Computed values

Calculations on SnZnCu2S4 (I-4, No. 82) with r2SCAN yield a volume of 19.8 Å³/atom. In the lab, SnZnCu2S4 (I-4) shows a volume of 20.02 Å³/atom (293 K, diffraction).
Calculations on NbRbP2O8 (C2/m, No. 12) with r2SCAN yield a volume of 15.8 Å³/atom.
Calculations on Hg8S6TeSe (Pm, No. 6) with SevenNet-0 (machine-learned potential) yield a volume of 28.7 Å³/atom.
Calculations on B3AlAs4 (Amm2) with PBEsol yield a volume of 15.9 Å³/atom.
Calculations on Ga2Al3B3As8 (P-6m2) with rev-vdW-DF2 yield a volume of 21.5 Å³/atom.
With MACE-MPA-0 (machine-learned potential), we obtain for Cu2BaS4 (I41/a, No. 88) a volume of 23.5 Å³/atom.
Calculations on CuAuPt4Co2 (P4mm, No. 99) (biaxial ε∥ = -1.5%, (110) plane) with PBEsol yield a volume of 13.6 Å³/atom.
With LDA, we obtain for IrRhSrGe2 (I-4m2, No. 119) (biaxial ε∥ = +1.5%, (110) plane) a volume of 18.5 Å³/atom.